[PBEsol] CsCdTlP₂ in C2/m, at the lattice parameters of CsCdInP₂: theoretical E_gap = 0.17 eV
[r2SCAN+SOC] HfZr4Zn5 in P4/mmm, -0.8% uniaxial strain along [100]: theoretical E_gap = 0.00 eV
[HSE06@PBE] ordered Al₀.₅Ga₀.₅N in P3m1, uniaxial ε_[0001] = +2.4%, ε⊥ = 0: theoretical E_gap = 3.91 eV
[M06-SX] PtTeSe in Pmn2₁: theoretical E_gap = 0.00 eV
[HSE12s] Cs₃SO₄F in I4/mcm: theoretical E_gap = 7.33 eV
[HSE06@PBE] MgZnMo2O8 in P2, +0.75% shear strain between [010] and [001]: theoretical E_gap = 4.22 eV
[HSE06] Ca₂Ni₂GaSn₃ in Cm, P = 0.5 GPa: theoretical E_gap = 0.00 eV
[M11] Sc6WO12 in R-3, at 4.5 GPa: theoretical E_gap = 10.18 eV
[TPSSh] ordered Cs₀.₅K₀.₅HCl₂ in I422: theoretical E_gap = 6.48 eV
[HSE06+D3] ordered In₀.₇₅Ga₀.₂₅Te₀.₅Se₀.₅ in R3m, +2.4% biaxial strain parallel to (0001): theoretical E_gap = 0.36 eV
[HSE06@PBE] KAuCl₄ in P2₁/c, uniaxial strain ∥ [010]: +1.6%: theoretical E_gap = 2.78 eV
[rMS-RPBEl] ScPt2Cd in P4/mmm: theoretical E_gap = 0.00 eV
[PBEsol] Ruddlesden–Popper Sr₃V₂O₇, P = 3 GPa: theoretical E_gap = 0.00 eV
[optB86b-vdW] YCuS₂ in C2/m: theoretical E_gap = 1.55 eV
[AM05] Ba₂Hf₁₃O₂₂ in Cmce: theoretical E_gap = 0.00 eV
[HSE06+D3] La₄HF₃Cl₈ in Imm2, P = 1.5 GPa: theoretical E_gap = 5.49 eV
[PBEsol] BaTi₂O₅ in C2/m, P = 12 GPa: theoretical E_gap = 1.82 eV [expt.: BaTi2O5 (C2) at ambient pressure: band gap = 3.4 eV (single crystal, optical absorption edge)]
[HSE06] Mg₂C in Fm3̄m, -0.75% biaxial strain parallel to (001): theoretical E_gap = 1.40 eV
[AM05] FeMoSe₄ in P2/c: theoretical E_gap = 0.00 eV
[DD-RSH-CAM] CSe₂ in Pa3̄, P = 3 GPa: theoretical E_gap = 3.37 eV
[HSE06] LiY₂RuO₆ in C2/m, P = 20 GPa: theoretical E_gap = 1.95 eV
[HSE06] LaCoRhPt₃ in Imma (remark: not the ground state): theoretical E_gap = 0.00 eV
[SCAN+rVV10] C₆H₁₀Cl₄N₄Pd in P1̄, P = 1.5 GPa: theoretical E_gap = 2.23 eV
[HSE06+D3(BJ)] BiSF in P3m1: theoretical E_gap = 2.15 eV